Computed values

Sr2Pt2Al (#152) by r2SCAN => K0 68 GPa
ordered In0.5Al0.5As (#115) by r2SCAN => K0 66 GPa
Cu27Pb2Sn24Sb4 (C2/m) by r2SCAN => K0 76 GPa
KLa3Te4 (#139) by r²SCAN+rVV10 => K0 49 GPa
Li12Cu5MgAl15Se7S25 (#1) by r2SCAN => K0 52 GPa
Rb2LiVO4 (#36) by r2SCAN => K0 38 GPa
NiPd2Si3 (P21/c) by r2SCAN => K0 169 GPa
CuZnP (F-43m) by PBEsol => K0 111 GPa
Ni2Zn3Ge (#227) by r²SCAN+rVV10 => K0 146 GPa
Lu8O11 (#9) by r2SCAN => K0 147 GPa
Ga10Si2O19 (Cmc21) by r2SCAN => K0 128 GPa
PdPtTe3 (#11) by r²SCAN+rVV10 => K0 72 GPa
La4Ni3 (#220) by PBEsol => K0 55 GPa
delafossite palladium cobaltate by r2SCAN => K0 229 GPa; vs expt.: bulk modulus = 224 GPa (3-layer polytype, powder, high-pressure XRD to 10 GPa)
Tl4In2Cr3HfTi2Se16 (#2) by r2SCAN => K0 32 GPa
Sc2HfN3 (#194) by r2SCAN => K0 234 GPa
Pt5Cd2AlSi7 (#156) by r2SCAN => K0 124 GPa
Bi3VO7 (P-1) by r2SCAN => K0 36 GPa
MoGaGe (#43) by r2SCAN => K0 173 GPa
Ni3Al4O9 (#8) by r2SCAN => K0 203 GPa
WB6O12 (R-3) by PBEsol => K0 38 GPa
Li2PbW2TeO12 (#13) by r²SCAN+U => K0 100 GPa
LaAg3Al4O12 (#204) by r2SCAN => K0 213 GPa
Ca4Al6O13 (I-43m) by r²SCAN+rVV10 => K0 103 GPa
ZrTe2O8 (#13) by r2SCAN => K0 97 GPa
vanadium sesquisulfide (#11) by r²SCAN+rVV10 => K0 79 GPa
Mg2S2Br3 (P-1) by r2SCAN => K0 11 GPa
LaSiTe3 (#148) by r2SCAN => K0 14 GPa
W7Mn5Zn2Si22 (P4/mmm) by r2SCAN => K0 202 GPa
CaSn3F12 (#2) by r2SCAN => K0 11 GPa
HfSiS (#129) by r2SCAN => K0 140 GPa
Cr2GeC MAX phase (P63/mmc) by PBEsol => K0 207 GPa; vs expt.: bulk modulus = 182 GPa (MAX phase)